TiBrCl in Pmn2_1, No. 31 by r2SCAN+U+rVV10 → average volume per atom 25 Å³/atom
BiAuS2 in Pm, No. 6 by r2SCAN+rVV10 → average volume per atom 24 Å³/atom
Ti4CN3 in R-3m, No. 166 by r2SCAN meta-GGA → average volume per atom 10 Å³/atom
Y0.5Sb1.5S3 in Pnma, No. 62, random mixed crystal by r2SCAN+rVV10 → average volume per atom 24 Å³/atom
hexagonal gallium sesquisulfide in P6_1, No. 169 by r2SCAN meta-GGA → average volume per atom 22 Å³/atom; vs experimental value: Ga2S3 (Cc): volume = 21.34 Å³/atom (294 K, diffraction)
BiSiSe3 in R-3 by r2SCAN+rVV10 → average volume per atom 27 Å³/atom
Sr0.508Ca0.492O in Fm-3m, No. 225, random mixed crystal by r2SCAN meta-GGA → average volume per atom 16 Å³/atom
ZnSi0.625Ge0.375P2 in I-42d, No. 122, random mixed crystal by r2SCAN meta-GGA → average volume per atom 19 Å³/atom
Ca0.75Ba0.25Zn2Si2 in I4/mmm, No. 139, random mixed crystal by r2SCAN meta-GGA → average volume per atom 19 Å³/atom
Pt3In0.25Zn0.75 in Pm-3m, No. 221, random mixed crystal by r2SCAN meta-GGA → average volume per atom 15 Å³/atom
Dy1.5In0.5O3 in Ia-3, No. 206, random mixed crystal by r2SCAN meta-GGA → average volume per atom 14 Å³/atom
beta-BFO by r2SCAN+U → average volume per atom 12 Å³/atom; vs experimental value: BiFeO3 (R3c): volume = 12.40 Å³/atom (10 K, diffraction)